DFT results

crystal; space group; system; functional; remark; result; experiment
Bi₂NbTe₃; P3̄m1; fixed Bi₂SbTe₃ cell; PBEsol; -; "mean distance to the nearest neighbour 3.123 Å; mean distance from the Nb site to its 6 nearest neighbours 2.919 Å"; -
Ti₂CSn MAX phase; P6₃/mmc; +1.6% biaxial strain parallel to (0001), zero out-of-plane strain; PET-MAD-S 1.6 (machine-learned potential); -; lowest optical phonon at the zone centre (negative if imaginary) 56.18 cm⁻¹; -
AuInSn; P3m1; -; PBE; -; "density 9.534 g/cm³; mean distance to the nearest neighbour 2.847 Å; lattice constant a 3.735 Å; lattice constant c 6.206 Å; mean distance from the Au site to its 6 nearest neighbours 2.850 Å"; -
ZrTiSe₂Te₂; -; freestanding sheet; PET-MAD-S 1.6 (machine-learned potential); without LO-TO splitting; highest zone-center phonon frequency 267 cm-1; -
lanthanum oxide; P6/mmm; +2% equibiaxial strain in (0001); PBEsol; -; static dielectric constant 23.9; La2O3 (phase not stated): static permittivity = 30 (gate dielectric material)
TiTaSi; Ima2; -; PBEsol; -; volume 15.4 Å³/atom; -
NiClI; -; sheet, -0.5% biaxial strain in its plane; HSE03; -; largest spin moment on one atom 1.525 μB; -
Ag₈Cu₇Al; P3m1; +0.75% axial strain in the [112̄0] direction; PET-OMat-S (machine-learned potential); -; volume 15.2 Å³/atom; -
manganese diboride; P6/mmm; -3% equibiaxial strain in (0001); PBEsol; -; net magnetic moment 0.00 μB/atom; unstrained MnB2 (P6/mmm): saturation moment per atom = 0.19 μB (per Mn atom, corrected for Mn3B4 impurity)
In2GaAlS6; P-6m2; -; PW91; -; volume 21.5 Å³/atom; -
SiGe; Cm; +1.6% equibiaxial strain in (010); PBE; without LO-TO splitting; highest zone-center phonon frequency 454 cm-1; Si0.5Ge0.5 (diamond-type random alloy, Fd-3m): highest zone-centre phonon = 490 cm⁻¹ (film, 300 K, Raman scattering)
MgSc4CdAl2; R-3m; -2% biaxial strain in the (10-10) plane; LDA; -; volume 18.9 Å³/atom; -
SrCaO₂; R3̄m; +2.4% strain along the [0001] axis, no transverse cell relaxation; PBEsol; -; mean electron effective mass 0.55 m_e; -
Mg₂TiSiO₆; R3; -; rigid-ion Morse (force field); -; "shear modulus (Hill average) 79.05 GPa; Young's modulus (Hill average) 206.4 GPa; elastic constant C11 347.4 GPa; elastic constant C12 148.1 GPa; elastic constant C13 80.38 GPa; elastic constant C33 299.1 GPa"; -
GaScN2; P3m1; on the lattice of GaAlN2; MACE-MPA-0 (machine-learned potential); -; lowest optical phonon at the zone centre (negative if imaginary) 107.5 cm⁻¹; -
3C-gallium phosphide; -; -; PBE+D3; doubtful; mean electron effective mass 0.19 m_e; electron mass = 0.25 m_e (n-type, cyclotron mass, B along [100], pulsed-field cyclotron resonance)